At the PBEsol level, GeO4Sn (space group P2/c) (under biaxial strain of -3.6% in the (100) plane, other dimensions fixed) (remark: without LO-TO splitting) shows a highest-frequency Γ mode without LO–TO splitting of 838 cm⁻¹.

According to LDA, tetragonal CsO2 (-1.2% isotropic strain within the (001) plane) has a lowest zone-centre optic mode frequency (negative when imaginary) of 168.7 cm⁻¹.

According to PET-OMat-S (machine-learned potential), CoMoNbRu (space group Pmmm) has a GH of 69.96 GPa, a Hill-averaged Young's modulus of 190.5 GPa, a νH of 0.362, a vL (polycrystal) of 5.693 km/s, a polycrystalline shear wave velocity of 2.650 km/s and a Debye temperature from elastic constants of 364.0 K.

At the PBEsol level, ReMoO6 (space group P4/mmm) (+2% uniaxial strain along [100]) shows a volume of 14 Å3/atom.

According to PW91, C40 Si2Ta (space group P6_422) has a theoretical bandgap of 0.0 eV. As measured, Si2Ta (P6422) has a band gap of 0 eV (a metal, no gap).

At the PET-OMat-S (machine-learned potential) level, In2Al4NP5 (space group Cm) shows a GH of 36.06 GPa, a Hill-averaged Young's modulus of 93.61 GPa, a νH of 0.298, an empirically estimated Vickers hardness of 5.445 GPa, a vL (polycrystal) of 6.073 km/s and a polycrystalline shear wave velocity of 3.258 km/s.

At the PBEsol level, ZrNbRu2Si2 (space group Pm) (at 2 GPa) shows a near-Fermi-level density of states (DOS, window half-width ≈ 0.4 eV) of 0.618 states/eV per atom.

According to PET-OMat-S (machine-learned potential), GeSc2Te4 (space group I-4m2) (remark: without LO-TO splitting) has a highest-frequency Γ mode without LO–TO splitting of 217 cm⁻¹.

According to SevenNet-l3i5 (machine-learned potential), RbLaZr2O6 (space group P4/mmm) (remark: without LO-TO splitting) has a highest-frequency Γ mode without LO–TO splitting of 729 cm⁻¹.

At the LDA level, SeTeZn2 (space group R3m) (+1.5% isotropic strain within the (0001) plane) (remark: without LO-TO splitting) shows a highest-frequency Γ mode without LO–TO splitting of 228 cm⁻¹.

According to PET-OMAD-S (machine-learned potential), MoO6W (space group Cmm2) (ε_[001] = +1.5%, uniaxial) has a volume of 14 Å3/atom.

According to r2SCAN, C4NbV3 (space group Cmmm) (in the unit cell of Ta3NbC4) has an average nearest-neighbor distance of 2.216 angstrom and an average of the 6 shortest interatomic distances from the V site of 2.224 angstrom.

At the PET-MAD-S 1.6 (machine-learned potential) level, L12 LaPd3 (space group Pm-3m) (remark: without LO-TO splitting) shows a highest-frequency Γ mode without LO–TO splitting of 149 cm⁻¹.

At the r2SCAN level, Cu4ScY3 (space group Im-3m) (-0.5% isotropic strain within the (111) plane) shows a volume of 20 Å3/atom.

At the CHGNet 0.3.0 (machine-learned potential) level, O8Ti3W (space group C2/m) (+1.5% isotropic strain within the (010) plane) shows a volume of 11 Å3/atom.

According to LDA, CdMnSeTe (space group R3m) (ε_[0001] = +1%, uniaxial) (remark: not the ground state; doubtful: the gap is so narrow that the bands may be inverted) has a harmonic average of the effective mass of holes over crystal directions of 0.132 m_e.

According to PBEsol, MgO2Zn (space group P3m1) (-2% isotropic strain within the (0001) plane) has a volume of 12 Å3/atom.

According to CHGNet 0.3.0 (machine-learned potential), Ge2HfSi2Ti (space group F222) has a volume of 17 Å3/atom.

According to PBE, As4MoNb (space group Cm) (ε_[010] = +2.4%, uniaxial) has a volume of 18 Å3/atom.

According to PBE, NaNbS2 (space group P6_3/mmc) (in the unit cell of NaNbSe2) has an elastic stiffness constant C33 of 73.79 GPa and an elastic stiffness constant C44 of 16.92 GPa.

According to PBEsol, YScSi2O7 (space group C2) (C2 order with 100% unlike pairs) has a theoretical bandgap of 4.7 eV.

At the SevenNet-l3i5 (machine-learned potential) level, CCd3Se (space group Pmmm) shows a volume of 22 Å3/atom.

According to PET-OMat-S (machine-learned potential), LiAgNi2O4 (space group P2/m) has a lowest zone-centre optic mode frequency (negative when imaginary) of 50.00 cm⁻¹.

According to CHGNet 0.3.0 (machine-learned potential), Ti2NbMoS8 (space group C2/m) (-1% biaxial strain in the (100) plane) has a volume of 19 Å3/atom.